Resistivity at 300 K, by material and method

PtGe2 (Pnnm): calculated: PBEsol + SOC 28 μΩ cm; the Boltzmann equation for a metal (on r2SCAN's electron-phonon coupling, with PBEsol's spin-orbit correction) 31.24 μΩ cm; DFT (PBEsol) 24.85 μΩ cm; r2SCAN meta-GGA 27.76 μΩ cm | measured: 28.2 μΩ cm
mitrofanovite Pt3Te4: calculated: the Boltzmann equation for a metal (on r2SCAN's electron-phonon coupling, with PBEsol's spin-orbit correction) 23.34 μΩ cm; r2SCAN meta-GGA 18.89 μΩ cm; PBEsol + SOC 17 μΩ cm | measured: 26 μΩ cm (trigonal layered mitrofanovite, single crystal, in the basal plane, 295 K, four-point probe)
monoclinic MoO2: calculated: r2SCAN meta-GGA 37 μΩ cm | measured: 298.1 μΩ cm; 88 μΩ cm (293 K); 200 μΩ cm (300 K); 96 μΩ cm (monoclinic, single crystal, 300 K, electrical transport)
GdTe (Fm-3m): calculated: DFT (PBEsol) 31 μΩ cm | measured: 700 μΩ cm (cubic)